{"formula": "CoIr2Zr", "sg": "P4/mmm", "case": "-2.4% (100) biaxial strain", "xc": "DFT-LDA", "volume [Å³ per atom]": 13.7}
{"formula": "Ge3S4Sn", "sg": "Pmmm", "xc": "r2SCAN meta-GGA", "longest distance from Sn to its first shell of neighbours [Å]": 2.828}
{"formula": "C22H12S4", "sg": "P-1", "case": "external pressure of 3 GPa", "xc": "r2SCAN+D3(BJ)", "remark": "doubtful: the cell isn't fully relaxed", "calculated smallest direct gap [eV]": 1.535}
{"formula": "PdPt6Ti", "sg": "C2/m", "xc": "DFT (PBEsol)", "formation energy [eV per atom]": -0.47}
{"formula": "F5Na", "sg": "I4_1/amd", "case": "external pressure of 10 GPa", "xc": "r2SCAN meta-GGA", "volume [Å³ per atom]": 10.7}
{"formula": "SrTe3", "sg": "P-42_1m", "xc": "GAM", "remark": "doubtful", "mean electronic relative permittivity": 11.04, "long-wavelength refractive index (mean over directions)": 3.323}
{"formula": "Ca2Co2Cu", "sg": "Immm", "xc": "rMS-RPBEl", "density of states within about 0.2 eV of the Fermi level [states/eV per atom]": 0.781, "spin polarisation near the Fermi level [%]": -56.28, "largest spin moment on one atom [μB]": 1.272}
{"formula": "Co2TaV", "sg": "P2_1/m", "case": "using the TaNbCo2 cell parameters", "xc": "r2SCAN meta-GGA", "mean distance to the nearest neighbour [Å]": 2.480, "mean distance from the V site to its 7 nearest neighbours [Å]": 2.507}
{"formula": "Au9MnTi2", "sg": "P4/mmm", "xc": "DFT-LDA", "net magnetic moment [μB per atom]": 0.61}
{"formula": "ZnIn2SnN4", "sg": "Pm", "xc": "PET-MAD-S 1.6 (machine-learned potential)", "volume [Å³ per atom]": 14.6}
{"formula": "Br2ClCs2IPd", "sg": "Pm", "xc": "HSE06 hybrid DFT", "density [g/cm³]": 3.724, "mean distance to the nearest neighbour [Å]": 2.773, "lattice constant a [Å]": 7.956, "lattice constant b [Å]": 4.913, "lattice constant c [Å]": 7.963, "β of the conventional cell [°]": 95.76}
{"formula": "NiAs-type BaO", "sg": "P63/mmc", "case": "-2.4% biaxial strain in the (11-20) plane, other dimensions held", "xc": "DFT (PBEsol)", "median energy of the optical transitions [eV]": 7.544, "energy relative to the unstrained cell [meV/atom]": 14.40, "mean in-plane stress, positive in tension [GPa]": -4.801}
{"formula": "BiNa2S2ScSe2", "sg": "P2/m", "xc": "HSE06 hybrid DFT", "mean distance from the Bi site to its 6 nearest neighbours [Å]": 2.834}
{"formula": "Be2STe3Zn2", "sg": "R3m", "case": "+3.38% shear deformation between [11-20] and [0001]", "xc": "DFT (PBEsol)", "energy relative to the unstrained cell [meV/atom]": 2.333, "shear stress [GPa]": 0.971}
{"formula": "AgEuFSe", "sg": "P4/nmm", "xc": "DFT (PBEsol)", "volume [Å³ per atom]": 18.7, "expt.": "volume = 19.89 Å³/atom (293 K, diffraction)"}
{"formula": "Co4Ni", "sg": "I4/mmm", "xc": "PBEsol+SOC", "net magnetic moment [μB per atom]": 1.44}